First-principles data

LaOs2B2 (Fddd) by r2SCAN+rVV10 → density of electronic states g(E) within roughly 0.2 eV on either side of the Fermi level 0.350 states/eV per atom
orthorhombic Cs2CdS2 (Ibam, no. 72), under biaxial strain of -0.8% in the (010) plane by DFT (r2SCAN) → ε(0) 8.6
InGa4Sb5 (I-4) by PBEsol+D3 (remark: doubtful: it includes the strain energy of another functional's geometry) → ΔEf -0.11 eV/atom
VZnGa2 (P4/mmm) by DFT-PBEsol → minimum optical phonon frequency ω_min at the Γ point (imaginary modes negative) 150.2 cm^-1
Ga3In2Bi5 (I-4m2) by PET-OMAD-S (machine-learned potential) → V/N 34.1 Å3/atom
InAl2PAs2 (I-4m2) by PET-MAD-S 1.6 (machine-learned potential) → G_Hill 36.93 GPa, Young's modulus E in the Hill approximation 93.54 GPa, elastic modulus C11 123.2 GPa, elastic modulus C12 27.50 GPa, elastic modulus C13 50.05 GPa, elastic modulus C33 99.56 GPa
TiCu3Ga4 (P4/mmm) by hybrid DFT (HSE06) → density of electronic states g(E) within roughly 0.2 eV on either side of the Fermi level 0.358 states/eV per atom
orthorhombic Cs2PdTe2 (Immm, no. 71) by PET-OMAD-S (machine-learned potential) → ΔEf -0.81 eV/atom
MoRu2Ni (P-6m2) by SevenNet-l3i5 (machine-learned potential) → ΔEf 0.11 eV/atom
InGa3AsBi3 (R3m) by OFR2 (remark: doubtful: it includes the strain energy of another functional's geometry) → ΔEf -0.03 eV/atom
triclinic Nb2O2IBr3 (P1, no. 1), [010] axis strained uniaxially by +1% by CHGNet 0.3.0+D3(BJ) (machine-learned potential) → minimum optical phonon frequency ω_min at the Γ point (imaginary modes negative) -37.50 cm^-1
tetragonal Ga2AlP3 (I-4m2, no. 119), external pressure of 4.5 GPa by M08-HX → theoretical minimum direct energy gap 4.510 eV
cubic Cs2AgRhCl6 (Fm-3m, no. 225) by PET-OMat-S (machine-learned potential) → minimum optical phonon frequency ω_min at the Γ point (imaginary modes negative) 44.77 cm^-1
tetragonal ZrZn2Si (P4/mmm, no. 123), lattice parameters set to TiZn2Si values by DFT-PBEsol → ab-plane ρ × λ 12.02 10⁻¹⁶ Ω m², ρλ product along [001] 16.94 10⁻¹⁶ Ω m²
wolframite-type scandium niobate by DFT (r2SCAN) (remark: without LO-TO splitting) → ω_max(Γ) 821 cm^-1
hexagonal Zr3CuPtNiAl3 (P-6, no. 174) by MACE-MPA-0 (machine-learned potential) → ΔEf -0.73 eV/atom
cubic PtAu (Pm-3m, no. 221) by hybrid DFT (HSE06) → theoretical E_gap 0.00 eV [observed: Au0.5Pt0.5 (alloy): band gap = 0 eV (metallic, no gap)]
orthorhombic GaAl2N3 (Immm, no. 71), under biaxial strain of -1.5% in the (010) plane by G0W0+BSE → refractive index at 589 nm including excitonic effects 2.350 [observed: GaAl2N3 (alloy, P63mc): refractive index = 2.211 (film, along c, prism coupling at 632.8 nm)]
monoclinic Si2Te3S (C2, no. 5) by DFT (r2SCAN) → directionally averaged hole effective mass (harmonic mean) 0.788 m_e, G_Hill 13.41 GPa, Young's modulus E in the Hill approximation 32.68 GPa, highest Γ-point phonon frequency of the simulation cell 470.4 cm^-1, excess enthalpy over a mechanical mixture of I-42d SiS2 and I-42d SiTe2 28.12 meV per atom, νH 0.219
tetragonal LaScRhSi2 (I-4m2, no. 119) by DFT-PBEsol → ΔEf -0.94 eV/atom
monoclinic Mo2ReSSe5 (Cm, no. 8), under biaxial strain of -2.4% in the (001) plane by r2SCAN+rVV10 → V/N 19.4 Å3/atom
MgHfPtZn (F-43m), -1.5% biaxial strain in the (001) plane by DFT (r2SCAN) → minimum optical phonon frequency ω_min at the Γ point (imaginary modes negative) 97.09 cm^-1
cubic barium fluorosilicate (BaSiF6) (Fm-3m, no. 225), under biaxial strain of +3% in the (001) plane by HISS → theoretical E_gap 9.83 eV
trigonal Cs6Te2SeS (P3, no. 143) by MN15-L → directionally averaged hole effective mass (harmonic mean) 1.464 m_e